Computed values

CsGaI3 [#221] by r2SCAN+rVV10 -> density 4.96 g/cm³, energy above competing phases 116 meV/atom, cohesive energy 2.62 eV/atom, states at Fermi level 0.23 per eV per atom
ilmenite-type NiMnO3 [#148] by r2SCAN+U -> density 5.67 g/cm³, energy above competing phases -43 meV/atom
LiGdCl4 [#88] by DFT (PBE) -> volume 23.5 Å³/atom; vs expt.: volume 22.91 Å³/atom (diffraction)
SbSCl [Pm] by r2SCAN+D4 -> volume 28.5 Å³/atom
YNiCu4 [P-6m2] by DFT (r2SCAN) -> density 7.83 g/cm³, energy above competing phases -5 meV/atom, cohesive energy 4.28 eV/atom, states at Fermi level 0.53 per eV per atom
HgCl [I4/mmm] by r2SCAN+D4 -> formation energy -0.74 eV/atom; vs expt.: formation enthalpy -265.22 kJ/mol for Hg2Cl2 (298 K)
MgGa2O(BO3)2 [#5] by hybrid DFT (HSE06) -> net magnetic moment 0.00 μB/atom
CsCrO2 [#122] by DFT (r2SCAN) -> volume 18.1 Å³/atom
LiMn2Ti3O8 [#166] by DFT (r2SCAN) -> volume 10.9 Å³/atom
Rb2AgInBr6 [#87] by r2SCAN+rVV10 -> theoretical band gap 1.19 eV
Sc2BeB2C [#25] by r2SCAN+rVV10 -> formation energy -0.70 eV/atom
GdPd7Si [F-43m] by DFT (PBE) -> volume 17.0 Å³/atom